First-principles data

With HSE, we obtain for Ag2InSbSe4 in Ama2, orthorhombic a formation energy of -0.32 eV atom⁻¹.

Calculations on Cs2HKO8S2 in C2/m, monoclinic (same cell size and shape as Cs2KHSe2O8) with evGW0@r2SCAN yield a calculated minimum direct energy gap of 8.320 eV.

Calculations on Cl3Ge in R-3, rhombohedral with mBEEF yield a strong-absorption onset (α = 10 μm⁻¹) of 4.106 eV, a 589 nm reflectivity of 7.517 %, a n at 589 nm of 1.756, an optical constant k at λ = 589 nm of 0.000, a n at 193 nm of 1.964 and an optical constant k at λ = 193 nm of 0.341.

Calculations on Ag2SSnTe3Zn in Cm, monoclinic ((001) biaxial strain, ε = +2%) with GGA-PBEsol yield a longest Zn bond length in the first coordination shell of 2.705 Å and a lattice strain Δd/d0 of the (001) planes of -2.734 %.

Calculations on BaIn2 in P6/mmm with SevenNet-l3i5 (machine-learned potential) yield a formation energy of -0.45 eV atom⁻¹.

With GGA-PBEsol, we obtain for RuY in Pm-3m, cubic (uniaxially strained by -0.75% along [111]) a DOS near EF (about ±0.2 eV) of 0.892 states/eV per atom, an average Fermi velocity of 5.429 10⁵ m/s, a total energy per atom referenced to zero strain of 0.311 meV per atom and a uniaxial normal stress (compression negative) of -0.733 GPa.

With GGA-PBEsol, we obtain for BaSrGa4O8 in P1 (on the lattice of BaSrAl4O8) a calculated minimum direct energy gap of 3.194 eV.

With GGA-PBEsol, we obtain for CGe5Si4 in Imm2, orthorhombic a DOS near EF (about ±0.2 eV) of 0.126 states/eV per atom.

Calculations on H2SSr2 in I4/mmm, tetragonal with PET-MAD-S 1.6 (machine-learned potential) yield a mean atomic volume of 18.8 A^3/atom.

With r²SCAN, we obtain for 6H-silicon carbide in P63mc, hexagonal a mean atomic volume of 10.3 A^3/atom. Experiment gives it a volume of 10.36 Å³/atom (6-layer polytype, diffraction).

With GGA-PBEsol, we obtain for NiSnCl6 (nickel hexachlorostannate) in R-3, rhombohedral a mean atomic volume of 21.7 A^3/atom.

Calculations on TaWCoAl6 in P2 with vdW-DF-cx yield a DOS near EF (about ±0.2 eV) of 0.490 states/eV per atom.

Calculations on K2CdSnI6 in R3 (+2% biaxial strain in the (0001) plane) with MGGAC yield a CBM effective mass of 0.38 m₀.

With r²SCAN, we obtain for Ni2Si3Zr in I4/mmm, tetragonal a DOS near EF (about ±0.4 eV) of 0.359 states/eV per atom.

With DFT-LDA, we obtain for Sr2ZrO2Se2 in I4/mmm a formation energy of -2.74 eV atom⁻¹.

With GGA-PBEsol, we obtain for Ge3Si5Sn2 in Cm, monoclinic (+1.5% strain along the [001] axis, no transverse cell relaxation) a total energy per atom referenced to zero strain of 2.304 meV per atom and a uniaxial normal stress (compression negative) of 2.191 GPa.